First-principles data

We ran HSE06@PBE on stishovite (SiO2) (P42/mnm) and found that its calculated minimum vertical band gap is 7.695 eV. As measured, SiO2 (P42/mnm) has an optical gap of 8.75 eV (single crystal, 290 K, optical absorption threshold).
We ran HSE06+D4 on Hg2ZnS2Se (P3m1) and found that its calculated Eg is 0.4 eV.
When a free-standing 2D crystal of boron nitride (BN) (Fmm2) (2 layers) is calculated with LDA, the cleavage energy Ecl is 0.1 J m⁻².
We ran PBEsol on ordered Al0.25In0.75N (Pm-3m) (remark: doubtful: the cell and its end members may not have kept one structure) and found that its mixing energy relative to AlN and InN in the Fm-3m structure is 185.3 meV/atom.
We ran LDA on zinc-blende aluminum monophosphide and found that its length of lattice vector a is 5.437 Å, its density ρ is 2.396 g/cc, its average nearest-neighbor distance ⟨dNN⟩ is 2.354 Å and its average distance from P to its 4 nearest neighbors is 2.354 Å. Experimentally, it has a = 5.42 Å (zinc blende) and a density of 2.4 g/cm³ (cubic, 300 K).
We ran optB88-vdW on a free-standing 2D crystal of Sb2Se2Te (R3m) (2 layers) and found that its calculated Eg is 0.4 eV.
When a (11-20)-oriented ordered SnSe0.5Te0.5 surface (R-3m) (8.7 Å film) is calculated with HSE06@PBE, the ionization energy is 4.8 eV.
We ran SevenNet-0 (machine-learned potential) on Al_Si in SnSiS2Se2 (C2) (under +3% of biaxial strain in the (001) plane ({110} on the underlying tetragonal axes), 1 in 5) and found that its energy of substitution is -0.3 eV.
When Ga2Sc3InN6 (Cm) is calculated with LAK (remark: doubtful: it includes the strain energy of another functional's geometry), the formation energy per atom is -1.0 eV/atom.
We ran r²SCAN on a neutral Ga vacancy in GaAl3N4 (P-43m) (32-atom cell, from the pure elements) (remark: doubtful: it includes the strain energy of another functional's geometry) and found that its energy of formation is 7.3 eV.
When a (11-20)-oriented ordered Cd0.5Zn0.5S surface (P3m1) (7.9 Å film) is calculated with MS2, the ionization energy is 6.3 eV.
When a (010)-oriented baddeleyite-type hafnium dioxide surface (5.2 Å film) is calculated with PBE, the electron affinity is 1.4 eV. In experiments on HfO2 (phase not stated), the electron affinity is 2.5 eV.